zinc metastannate [R3c], -0.75% uniaxial strain along [0001] / rigid-ion Morse (force field) / strain energy per atom 0.460 meV/atom / uniaxial stress (tension positive) -1.787 GPa
magnesium germanium nitride [R-3m], +2% biaxial strain in the (0001) plane / r2SCAN / calculated electronic band gap 2.69 eV [experiment: MgGeN2 (Pna21): band gap 4.28 eV (film, optical transmittance)]
Al$_2$In$_4$N$_4$AsP [Cm], +3% uniaxial strain along [010], other dimensions held / PBEsol / strain energy per atom 7.816 meV/atom / uniaxial stress (tension positive) 4.886 GPa
Ba2PbGeF12 [C2/m], -4.5% uniaxial strain along [010], other dimensions held / PW91 / calculated electronic band gap 2.61 eV
PbFCl-type zirconium oxysulfide, +2% biaxial strain in the (001) plane / PBE / lowest zone-center optical phonon frequency (negative if imaginary) 154.3 cm-1
silicon diselenide [Ibam], on the lattice of SiS2 / RPBE / electron effective mass m* 0.47 m_e
PtSTe [R3m] / PBE+D3(BJ) / ρ$_{calc}$ 9.572 g cm⁻³ / ⟨d$_{NN}$⟩ 2.579 Å / cell parameter a 3.688 Å / length of lattice vector c 15.68 Å / mean Pt-site bond distance (CN = 6) 2.600 Å
V$_2$CaLi$_2$O$_7$ [Cmcm] / r2SCAN / highest spin moment of any atom 0.000 Bohr magnetons
SiO2 [Pnma] / TPSS (remark: doubtful: it includes the strain energy of another functional's geometry) / relative energy (anatase structure taken as zero) -29.02 meV/atom
SnVS$_4$ [P3m1], -1.5% biaxial strain in the (0001) plane / r2SCAN / highest spin moment of any atom 1.260 Bohr magnetons
Hf3ZrO8 [Pm-3m] / r2SCAN / enthalpy of formation -3.82 eV/atom
BiAsCr$_2$O$_6$ [R3] / PBE / highest spin moment of any atom 2.402 Bohr magnetons / m$_h$* (harmonic average over directions) 1.045 m_e
ordered SnS$_{1.5}$Se$_{0.5}$, sheet / HSE06@PBE (remark: doubtful) / electron affinity (EA) 4.91 eV
ordered InSb$_{0.2}$As$_{0.8}$ [Cm] / SevenNet-l3i5 (machine-learned potential) / volume per atom 30.9 Å³ per atom
SnGe$_2$Si$_3$N$_8$ [Pm], +1.2% biaxial strain in the (001) plane / GLLB-SC / electron effective mass m* 0.35 m_e
CuAl2-type chromium diantimonide [I4/mcm], spins ferromagnetic / PBEsol / density of states within about 0.4 eV of the Fermi energy 0.674 states/eV per atom / spin polarization P close to the Fermi level 18.96 % / highest spin moment of any atom 1.983 Bohr magnetons [experiment: CrSb2 (phase not stated): ordered moment 1.94 μB (for Cr, 4 K, neutron diffraction)]
Mg2Zn2S3Se [P1], P1 order with 67% unlike pairs / PBEsol / ΔE relative to the Cm ordered structure (58% unlike pairs) 7.556 meV/atom
tetrataenite (FeNi), +0.75% biaxial strain in the (001) plane / EAM (force field) / strain energy per atom 0.435 meV/atom / average of the two in-plane principal stresses (tension taken as positive) 0.782 GPa
C15 TaCo2 [Fd-3m] / LDA (remark: doubtful: the average over energy may be far from the value at the Fermi level itself, and can even change the other way) / density of states within about 0.2 eV of the Fermi energy 1.587 states/eV per atom / spin polarization P close to the Fermi level -6.59 %
ordered Ge$_{0.25}$Si$_{0.75}$O$_2$ [Immm], +3% biaxial strain in the (010) plane, other dimensions held / HSE06@PBE / calculated electronic band gap 4.85 eV
rock-salt zirconium mononitride / PBEsol / ρ$_{calc}$ 7.409 g cm⁻³ / ⟨d$_{NN}$⟩ 2.276 Å / cell parameter a 4.552 Å / mean Zr-site bond distance (CN = 6) 2.276 Å [experiment: density 7.09 g/cm³ (fcc), a = 4.56 Å (NaCl type)]
TaTiSr$_2$O$_6$ [P4/mmm] / PBEsol / volume per atom 12.5 Å³ per atom
KIn2CP [P4mm] / PBE / enthalpy of formation 0.44 eV/atom
PtFeAs [P-62m], -3.6% biaxial strain in the (0001) plane / PET-OMat-S (machine-learned potential) / volume per atom 14.7 Å³ per atom